Calculated properties

RuCoSi in No. 216 by GGA-PBEsol -> lowest ω_opt(Γ) (< 0 if imaginary) 244.2 1/cm
hexagonal La2O2S, +4.5% biaxial strain in the (0001) plane by DFT-LDA (remark: doubtful) -> hole effective mass (harmonic mean over directions) 1.706 m0
fcc La, +2% biaxial strain in the (001) plane by GGA-PBEsol (remark: doubtful) -> bulk resistivity at room temperature 95.1 μΩ-cm [experiment: unstrained La (fcc, Fm-3m): resistivity = 65 μΩ cm (273.15 K, ideal resistivity, impurity part subtracted)]
Heusler HfPd2Al by GGA-PBEsol -> incompressibility 174 GPa
NaCl-type NaI by GW (G0W0@PBE) -> calculated lowest direct bandgap 5.810 eV [experiment: band gap = 5.9 eV (at an uncertain temperature)]
InB2N2P in I-4m2 by r2SCAN+rVV10 -> E_f -0.13 eV per atom
zinc blende InSb by GGA-PBEsol -> volume per atom 34.7 Å^3/atom [experiment: volume = 33.98 Å³/atom (diffraction)]
diamond cubic Si in Fd-3m, at 2 GPa by GGA-PBEsol -> a 5.395 Å, density ρ 2.375 g/cm3, average distance from each atom to its closest neighbor 2.336 Å, min. Si–1NN distance 2.336 Å, longest Si bond length in the first coordination shell 2.336 Å, dilatation ΔV/V -2.017 % [experiment: Si (Fd-3m) at ambient pressure: density = 2.33 g/cm³ (bulk); Si (face-centred cubic, Fd-3m) at ambient pressure: a = 5.43 Å]
wurtzite MgS by PET-OMat-S (machine-learned potential) (remark: without LO-TO splitting) -> highest Γ-point phonon frequency 326 1/cm [experiment: MgS (Fm-3m): highest zone-centre phonon = 240 cm⁻¹ (infrared spectroscopy)]
cubic BN by SevenNet-0+D3(BJ) (machine-learned potential) -> volume per atom 5.8 Å^3/atom [experiment: volume = 5.91 Å³/atom (diffraction)]
L12 AuAg3 by GGA-PBEsol (remark: doubtful) -> mean Fermi velocity ⟨vF⟩ 10.72 10⁵ m/s
Al3PSb2 in No. 119 by DFT-LDA -> volume per atom 25.3 Å^3/atom
LaTe in No. 194 by r2SCAN meta-GGA -> bulk resistivity at room temperature 40.7 μΩ-cm [experiment: LaTe (NaCl type, Fm-3m): resistivity = 50 μΩ cm]
LiZnP in F-43m, at 6 GPa by GGA-PBEsol (remark: without LO-TO splitting) -> highest Γ-point phonon frequency 422 1/cm [experiment: LiZnP (F-43m) at ambient pressure: highest zone-centre phonon = 363 cm⁻¹ (Raman scattering)]
zinc blende Si0.5Ge0.5, +1% biaxial strain in the (001) plane by DFT-LDA -> calculated lowest direct bandgap 1.901 eV
ZrAl2 in No. 191 by PET-OMat-S (machine-learned potential) -> volume per atom 18.2 Å^3/atom
rock salt CsF in No. 225 by GW (G0W0@PBE) -> calculated lowest direct bandgap 8.556 eV
TaWMo2 in No. 35 by r2SCAN meta-GGA (remark: without LO-TO splitting) -> highest Γ-point phonon frequency 249 1/cm
ordered AlP0.5As0.5 in No. 115 by GFN1-xTB (tight binding) -> volume per atom 21.4 Å^3/atom
CaCd2P2 in No. 164 by GGA-PBEsol -> a 4.252 Å, unit-cell edge length c 6.930 Å, density ρ 5.002 g/cm3, average distance from each atom to its closest neighbor 2.672 Å, min. P–1NN distance 2.600 Å, longest P bond length in the first coordination shell 2.959 Å [experiment: a = 4.277, c = 7.031 Å (diffraction), density = 4.87 g/cm³ (CaAl2Si2 type, X-ray density, X-ray diffraction)]
NaInO2 in R-3m, -0.75% uniaxial strain along [0001] by PBE+D4 (remark: doubtful) -> hole effective mass (harmonic mean over directions) 1.527 m0
lithium niobite (LiNbO2), at 4 GPa by GGA-PBEsol -> calculated energy band gap 1.69 eV
TiV2CN2 in No. 187 by GGA-PBEsol -> volume per atom 9.0 Å^3/atom
tetragonal CaC2, +3% uniaxial strain along [110] by r2SCAN meta-GGA -> volume per atom 16.4 Å^3/atom [experiment: unstrained CaC2 (P-1): volume = 16.32 Å³/atom (diffraction)]